{"compound": "Ca3 F8 Hg1", "space_group": "Pm3̄m, cubic", "method": "DFT-LDA", "remark": "doubtful: it includes the strain energy of another functional's geometry", "ΔH_f [eV/atom]": -3.53}
{"compound": "Ga2 Mg1 Se4", "space_group": "P4̄2m, tetragonal", "method": "WC", "ΔH_f [eV/atom]": -0.77}
{"compound": "MoCo5", "space_group": "Cmmm", "system": "on the lattice of MoPd5", "method": "GGA-PBEsol", "remark": "doubtful", "electronic density of states near the Fermi level (within about 0.2 eV) [states/eV per atom]": 1.734, "spin polarization near the Fermi level [%]": -48.41, "largest atomic spin magnetic moment [μ_B]": 1.641}
{"compound": "Ag1 O4 Ta1 Tl2", "space_group": "Cm, monoclinic", "method": "N12", "mean atomic volume [A^3/atom]": 19.1}
{"compound": "Cs2K2AgAuSb2", "space_group": "P-1", "method": "GGA-PBEsol", "remark": "doubtful", "mean electronic dielectric constant ε_∞": 7.603, "orientationally averaged refractive index in the long-wavelength limit": 2.757}
{"compound": "Ga1 Nb1 O4", "space_group": "Pnc2, orthorhombic", "method": "TASK", "harmonic average of the effective mass of holes over crystal directions [m0]": 2.101}
{"compound": "Sn3Ge2", "space_group": "Imm2", "system": "at 2 GPa", "method": "PET-OMat-S (machine-learned potential)", "min. optical phonon freq. at Γ (imag. as negative) [1/cm]": 33.90}
{"compound": "Ba2CaB2Se4S2", "space_group": "P-1", "method": "GGA-PBEsol", "bulk modulus K [GPa]": 39}
{"compound": "Hf2ZrAlC4", "space_group": "Pmmm", "method": "HSE06 hybrid DFT", "remark": "doubtful: it includes the strain energy of another functional's geometry", "ΔH_f [eV/atom]": -0.54}
{"compound": "yavapaiite-type BaGeP₂O₈", "space_group": "C2/m, monoclinic", "experiment": "volume 12.95 Å³/atom (293 K, diffraction)", "method": "r2SCAN meta-GGA", "mean atomic volume [A^3/atom]": 13.0}
{"compound": "MgHfN2", "space_group": "I41/amd", "method": "MACE-MPA-0 (machine-learned potential)", "mean atomic volume [A^3/atom]": 11.1}
{"compound": "In1 Sn1 Zn2", "space_group": "Fm3̄m, cubic", "method": "WC", "mean atomic volume [A^3/atom]": 20.6}
{"compound": "NaLi2Bi", "space_group": "Immm", "method": "GGA-PBEsol", "ΔH_f [eV/atom]": -0.52}
{"compound": "Mg2 Si1 Te4", "space_group": "I4̄2m, tetragonal", "method": "r2SCAN+D4", "highest phonon frequency at q = 0 for the cell used in the calculation [1/cm]": 367.6}
{"compound": "LiCdPTe4", "space_group": "I-4", "method": "mBJ", "harmonic average of the effective mass of holes over crystal directions [m0]": 0.711}
{"compound": "Al3 Fe3 Pt1 Ru2 Ti3", "space_group": "Imm2, orthorhombic", "method": "GGA-PBEsol", "crystal density [g cm⁻³]": 8.420, "average nearest-neighbor distance [Å]": 2.530, "lattice parameter a [Å]": 4.189, "b lattice parameter [Å]": 12.55, "c [Å]": 5.920, "mean separation ⟨d⟩ between ruthenium and its 8 closest neighbors [Å]": 2.546}